the (110) full-Heusler VMn2Si surface (5.9 Å film) was studied in DFT (PBEsol) (remark: doubtful), where its vacuum work function equals 4.87 eV.
the (110) Ti surface in Fm-3m, no. 225 (12.9 Å film) was studied in DFT (r2SCAN), where its vacuum work function equals 3.30 eV. In experiments on Ti (P63/mmc), the work function is 4.33 eV.
the (100) Fe3 Ni2 Pt1 surface in Cmmm, no. 65 (5.5 Å film) was studied in DFT (PBE), where its vacuum work function equals 4.75 eV.
Within DFT (r2SCAN), the (001) Pd3 Ti2 surface in Cmcm, no. 63 (4.6 Å film) is found to have a vacuum work function of 4.37 eV.
Within r²SCAN+D3(BJ)-ATM, an ultrathin sheet of Cl1 Cu1 F1 H1 in R3m, no. 160 (3 layers) (remark: doubtful) is found to have a vacuum work function of 9.58 eV.
Within DFT (r2SCAN), the (100) surface of MoSi2-type Hf2Cu in I4/mmm (7.8 Å film) is found to have a vacuum work function of 3.42 eV.
The (11-20) surface of FeMnSSe in R3m (7.0 Å film) was studied in WC (remark: doubtful), where its vacuum work function equals 4.61 eV.
Within r²SCAN+SOC, the (101) Sb2 Ti1 surface in I4/mcm, no. 140 (10.8 Å film) is found to have a vacuum work function of 4.25 eV.
Within DFT (PBE), the (010) MoPt2-type VNi2 surface (5.3 Å film) is found to have a vacuum work function of 4.49 eV.
Within DFT-LDA, the (001) surface of B20 RuGe in P213 (12.0 Å film) is found to have a vacuum work function of 4.87 eV.
the (110) alpha-Ca surface (17.4 Å film) was studied in DFT (PBE), where its vacuum work function equals 2.81 eV. Experimentally, Ca (Fm-3m) has a work function of 2.75 eV.
Within AM05, a (001) film of SrSi2 (about 8 Å thick, with Ge for the outermost Si) is found to have a vacuum work function of 3.26 eV.
Within DFT (PBE), a (101)-cut slab of Ga1 Mn1 (about 9 Å thick ({111} on the underlying cubic axes), with Sn for the outermost Ga) is found to have a vacuum work function of 4.07 eV.
Within revPBE, an ultrathin sheet of Se4 Ti1 Zr1 in P2/m, no. 10 (2 layers) (remark: doubtful) is found to have a vacuum work function of 5.25 eV.
The (100) surface of FeB-type HfSi in Pnma (6.8 Å film) was studied in rev-vdW-DF2, where its vacuum work function equals 3.23 eV.
A sheet of HfSnS2Se2 in Pm (1 layer) was studied in DFT-LDA (remark: doubtful), where its vacuum work function equals 6.02 eV.